MgCd2ZnS4 [R3m] was studied in GAM, where its mean electronic relative permittivity equals 4.873 and its long-wavelength refractive index (mean over directions) equals 2.208.
Within DFT (LDA), cubic Cd$_{4}$SeS$_{3}$ [P$\bar{4}$3m] (remark: doubtful) is found to have a mean electronic relative permittivity of 7.587 and a long-wavelength refractive index (mean over directions) of 2.754. As measured, CdSe0.25S0.75 (alloy, P63mc) has a refractive index of 2.32 (film, transmission).
monoclinic Zn$_{4}$CdMgO$_{6}$ [C2/m] was studied in DFT-PBEsol (remark: doubtful), where its mean electronic relative permittivity equals 5.282 and its long-wavelength refractive index (mean over directions) equals 2.298.
cubic Al$_{4}$Lu$_{3}$LaO$_{12}$ [Im$\bar{3}$m] was studied in DFT-PBEsol, where its mean electronic relative permittivity equals 4.751, its long-wavelength refractive index (mean over directions) equals 2.180 and its birefringence (extraordinary less ordinary index) equals 0.000.
Within DFT-PBEsol, tetragonal ZnHgS$_{2}$ [I$\bar{4}$2d] (remark: doubtful) is found to have a mean electronic relative permittivity of 8.655 and a long-wavelength refractive index (mean over directions) of 2.942.
Mg2CdZn3S6 [P31m] was studied in DFT-PBEsol, where its mean electronic relative permittivity equals 5.369, its long-wavelength refractive index (mean over directions) equals 2.317 and its birefringence (extraordinary less ordinary index) equals 0.005.
Within DFT-PBEsol, tetragonal Ag$_{2}$MgI$_{4}$ [I$\bar{4}$2m] is found to have a mean electronic relative permittivity of 4.546, a long-wavelength refractive index (mean over directions) of 2.132 and a birefringence (extraordinary less ordinary index) of -0.021.
BeZn2Te2Se [Cm] was studied in DFT-PBEsol, where its mean electronic relative permittivity equals 8.074 and its long-wavelength refractive index (mean over directions) equals 2.841.
Within SOGGA, tetragonal Ga$_{2}$AgNaSe$_{4}$ [I$\bar{4}$] (remark: doubtful) is found to have a mean electronic relative permittivity of 7.372 and a long-wavelength refractive index (mean over directions) of 2.715.
tetragonal InK$_{2}$CsBr$_{4}$ [I4/mmm] was studied in DFT-PBEsol, where its mean electronic relative permittivity equals 3.433 and its long-wavelength refractive index (mean over directions) equals 1.853.
monoclinic Ag$_{2}$KCs$_{3}$SbAs [Pm] was studied in DFT-PBEsol (remark: doubtful), where its mean electronic relative permittivity equals 7.225 and its long-wavelength refractive index (mean over directions) equals 2.688.
tetragonal WZn$_{2}$MgN$_{4}$ [I$\bar{4}$2m] was studied in N12, where its mean electronic relative permittivity equals 5.997, its long-wavelength refractive index (mean over directions) equals 2.449 and its birefringence (extraordinary less ordinary index) equals 0.160.
Within DFT-PBEsol, Zn6Se4TeS [C222] (remark: doubtful) is found to have a mean electronic relative permittivity of 7.544 and a long-wavelength refractive index (mean over directions) of 2.747.
Within DFT (r2SCAN), Li3As [Immm] is found to have a mean electronic relative permittivity of 7.458 and a long-wavelength refractive index (mean over directions) of 2.731. Measurements on Li3As (P63/mmc) find a refractive index of 2.28 (at 589 nm).
rhombohedral Sn$_{2}$CdZnO$_{6}$ [R3] was studied in DFT-PBEsol (remark: doubtful), where its mean electronic relative permittivity equals 5.120 and its long-wavelength refractive index (mean over directions) equals 2.263.
Within GAM, hexagonal ScRbTe$_{2}$ [P6$_{3}$/mmc] is found to have a mean electronic relative permittivity of 8.164 and a long-wavelength refractive index (mean over directions) of 2.857.